DFT results

According to r²SCAN+rVV10, Ca2PuBr6 (R-3) has an E(VB) − E(VB−1) in the spin channel of the valence-band maximum of 0.00 eV.
According to r2SCAN, Zn4Ag3Sc2 (P-3m1, no. 164) has an interband contribution to ε2 at 3 eV of 8.8 and an interband contribution to ε2 at 5 eV of 7.1.
At the r²SCAN+U level, Np3AcCs2O12 (C2/m, no. 12) shows a largest sphere-integrated spin magnetic moment of 0.92 μB, an average spin splitting in the highest 1 eV of occupied states of 0.013 eV and an average spin splitting within 1 eV above the conduction band minimum of 0.013 eV.
According to r2SCAN, AlGaRh2Mn2Ti2 (P-4m2, no. 115) has a B/G of 2.67, a speed of sound (longitudinal) of 5.53 km s⁻¹, a transverse sound velocity of 2.77 km s⁻¹, a mean sound speed of 3.10 km s⁻¹, a θ_Debye of 380 K and a minimum lattice thermal conductivity κ_min of 1.0 W/(m·K).
At the r2SCAN level, NiMgAs (P4/nmm, no. 129) shows a K0 of 100 GPa.
According to r²SCAN+rVV10, Au2PoS (Cm, no. 8) has a perceptual lightness L* of 77, a CIE a* of -1, a CIE b* of 3 and a CIELAB chroma of 3.
Experiment gives AgHg2O5N (Pnma) a volume of 14.63 Å³/atom (diffraction). At the r²SCAN+rVV10 level, AgHg2O5N (Pnma, no. 62) shows a cell volume per atom of 14.0 Å3/atom.
At the r2SCAN level, W4Rh5Cu (Pmmm) shows a total DOS at the Fermi energy calculated with SOC of 0.61 per eV per atom and a cohesive energy Ec including the spin-orbit interaction of 6.17 eV per atom.